Calculated properties

buetschliite (K₂CaC₂O₆) (-1.5% biaxial strain in the (0001) plane) was studied in r²SCAN (remark: doubtful), where its direction-averaged hole mass m_h (harmonic mean) equals 2.186 mₑ.
LaCuOSe [#129] (on the lattice of LaCuOS) was studied in HSE, where its calculated min. direct gap equals 2.616 eV. Measurements on unstrained LaCuOSe (ZrCuSiAs type, P4/nmm) find a band gap of 2.8 eV.
Ru₄GeSi₃ [#146] (+1.5% uniaxial strain along [0001], other dimensions held) was studied in HSE06@PBE (remark: doubtful: the step to a band edge, which was taken from another method's bands, may not hold here), where its calculated min. direct gap equals 0.338 eV.
Within GGA-PBEsol, CaAuAs [P63/mmc] (+2% biaxial strain in the (10-10) plane) is found to have an energy difference ΔE with respect to the unstrained lattice of 5.649 meV/atom and an average in-plane normal stress (+ tensile, − compressive) of 2.066 GPa.
AlB₂As₃ [#36] (at 16 GPa) was studied in MACE-MPA-0 (machine-learned potential), where its cell volume per atom equals 14.8 Å³ per atom.
Within GGA-PBE, LaNi₂Cd₄ [#136] is found to have a cell length a of 7.980 Å and a cell length c of 4.494 Å.
KSn₂PCl₆ [#123] was studied in PET-OMAD-S (machine-learned potential), where its bulk modulus B equals 25 GPa.
Within LDA, Sn2HfGeN4 [Cm] is found to have a cell volume per atom of 15.0 Å³ per atom.
Within SevenNet-0 (machine-learned potential), cassiterite (SnO₂) is found to have a ΔE relative to C2221 of -375.0 meV/atom.
Within GFN1-xTB (tight binding), SiGe [P3m1] is found to have a VRH shear modulus G of 37.18 GPa, a Hill-averaged Young's modulus of 95.92 GPa, an elastic stiffness coefficient c11 of 131.4 GPa, an elastic stiffness coefficient c12 of 54.22 GPa and an elastic stiffness coefficient c13 of 43.06 GPa.
Within LDA, a sheet of Al₂InGaTeSe₃ (-2% biaxial strain in its plane) (remark: doubtful) is found to have an IP of 5.70 eV.
Within GW (G0W0@PBE), BeZn3S4 [P3m1] is found to have a calculated bandgap of 3.94 eV.
Within LDA, rock-salt HfN [#225] is found to have an elastic stiffness coefficient c44 of 130.4 GPa, an isotropic Poisson ratio (VRH) of 0.255, a v_L (polycrystal) of 6.174 km/s, a transverse sound velocity v_t of the polycrystalline aggregate of 3.540 km/s and an elastic-constant Debye temperature T_D of 524.0 K. In the lab, it shows a C44 of 150 GPa (295 K, neutron scattering), a Poisson's ratio of 0.28 (sound velocity) and a Debye temperature of 291 K (NaCl type, 298 K, diffraction, X-ray Debye-Waller factors).
Within GGA-PBE, cristobalite-type AlPO₄ [#82] is found to have a VRH shear modulus G of 22.59 GPa, a Hill-averaged Young's modulus of 49.38 GPa, an elastic stiffness coefficient c11 of 67.54 GPa, an elastic stiffness coefficient c12 of -28.44 GPa and an elastic stiffness coefficient c13 of 13.39 GPa. In the lab, AlPO4 (berlinite, P3121) shows a shear modulus of 33 GPa (298 K, isotropic average, constant electric field).
K₂Fe₂Ge₂O₇ [#8] was studied in r²SCAN, where its largest local spin magnetic moment μ_spin equals 3.660 Bohr magnetons.
Sc₂Ge₂Te₅ [#164] (-2% biaxial strain in the (0001) plane) was studied in LDA, where its lowest zone-center optical phonon frequency (negative if imaginary) equals 39.48 cm⁻¹.